Simulation summary

Task: estimate the RPBE result for the (101) face of LaNiSn [Pnma, no. 62].
Answer: RPBE molecular adsorption energy of N$_{2}$ -0.64 eV

Q: What does r²SCAN give for RbLi3Nb4O8 [P-3m1]?
A: The calculated band gap E$_{g}$ is 1.1 eV.

Task: estimate the HSE (33% exact exchange) defect energies in mass action result for GaP, doped with 10^18.8 cm⁻³ Zn, grown at 1000 °C with anion share 0.45 and 10^−1 bar of hydrogen, annealed at 550 °C.
Answer: log₁₀(p/cm⁻³) 18.67 and log₁₀(compensating charge density/cm⁻³) 15.64

Q: What does r²SCAN give for Ag$_{3}$AsS$_{4}$ [Pmn2$_{1}$, no. 31]?
A: The net magnetization is 0.0 μB/atom.

Task: estimate the HSE06 result for Ca$_{2}$LaVO$_{6}$ [Cmc2$_{1}$, no. 36].
Answer: calculated band gap E$_{g}$ 4.0 eV

Task: estimate the r²SCAN result for BaZn2O3 [Cmc21].
Answer: mass per unit volume 5.87 g/cm3, ΔE vs. competing phases 8 meV per atom and cohesive energy 4.30 eV atom⁻¹

Task: estimate the HSE06 result for Na2ZnGeO4 [Pc].
Answer: calculated minimum direct energy gap 4.62 eV

Q: What does r²SCAN give for the (103) surface of lead cerium nitride PbCe2N2 [I4/mmm]?
A: The surface energy σ is 0.7 J m⁻².

Task: estimate the PBE result for the (110) surface of Th3Si [Pm-3m].
Answer: surface energy σ 1.1 J m⁻²

Q: What does r2SCAN+rVV10 give for the (010) surface of CaThSi3 [Cmmm]?
A: The surface energy σ is 0.8 J m⁻².

Task: estimate the r2SCAN+rVV10 result for CsAcO$_{2}$ [P$\bar{3}$m1, no. 164].
Answer: net magnetization 0.0 μB/atom

Task: estimate the VASP (PBEsol with hybrid band edges) result for ZnTe doped with phosphorus (10^17 cm⁻³) and sulfur (10^17.5 cm⁻³) at a growth temperature of 900 °C and an anion share of 0.1.
Answer: log₁₀(p/cm⁻³) 17.01, log₁₀(compensating charge density/cm⁻³) 14.7 and dopant supersaturation -0.730 eV

Q: What does r2SCAN ΔSCF with a full core hole give for the Si–Si dimer with its dangling bonds capped by –Br (left) and –OH (right) under an applied strain of +1.5%?
A: The O 1s CLS is -0.24 eV and the ΔE$_{B}$(Si 2p) of the left atom is 0.65 eV.

Task: estimate the r²SCAN result for W$_{3}$MoC$_{4}$ [Imm2, no. 44].
Answer: average volume per atom 10 Å³/atom

Q: What does VASP (RPBE) give for Pd3Au/Pd(111) at +1% strain, 250 °C?
A: The minimum energy change for swapping with a second-layer atom is 0.35 eV, the E$_{ads}$(CO) is -1.63 eV, the ν(M–CO) of atop CO is 435 cm⁻¹ and the ν(C–O) of atop CO is 2066 cm⁻¹.

Q: What does r²SCAN give for HfAlB$_{4}$ [P6/mmm, no. 191]?
A: The mass per unit volume is 7.48 g/cm3, the cohesive energy is 6.26 eV atom⁻¹ and the D(E$_{F}$) is 0.21 per eV per atom.

Task: estimate the PBEsol result for HfGeAs [P4/nmm, no. 129].
Answer: net magnetization 0.0 μB/atom

Task: estimate the r2SCAN+rVV10 result for BaAlSi [P$\bar{6}$m2, no. 187].
Answer: calculated band gap E$_{g}$ 0.0 eV

Q: What does r²SCAN give for NpHg$_{2}$Cd$_{2}$ [C2/m, no. 12]?
A: The mass per unit volume is 11.62 g/cm3, the ΔE vs. competing phases is 40 meV per atom, the cohesive energy is 1.66 eV atom⁻¹ and the D(E$_{F}$) is 0.53 per eV per atom.

Q: What does PBE give for zinc-blende HgSe [F$\bar{4}$3m, no. 216]?
A: The average volume per atom is 31 Å³/atom.
Measurements on it find a volume of 28.15 Å³/atom (diffraction).

Q: What does r²SCAN give for thortveitite-type Zn$_{2}$P$_{2}$O$_{7}$?
A: The average volume per atom is 11 Å³/atom.
Experimentally, Zn2P2O7 (C2/c) has a volume of 11.02 Å³/atom (350 K, diffraction).

Q: What does r²SCAN give for the (10$\bar{1}$3) face of MAX-phase Hf$_{2}$SnN?
A: The surface energy σ is 1.4 J m⁻².

Task: estimate the r2SCAN+D4 result for TaSeS [P3m1, no. 156] (remark: the magnetic order is undecided).
Answer: largest atom-resolved magnetic moment 0.34 μ_B, saturation magnetic polarisation J$_{s}$ 0.14 T, Fermi-level spin polarization magnitude 50 % and energy by which FM order is favored over the best competing order 0.0 meV per magnetic atom

Task: estimate the r2SCAN+U, scaled to measurement result for Ca$_{3}$(CN$_{2}$)S$_{2}$ [C2/m, no. 12].
Answer: Mn²⁺ emission energy (r2SCAN+U) 2.08 eV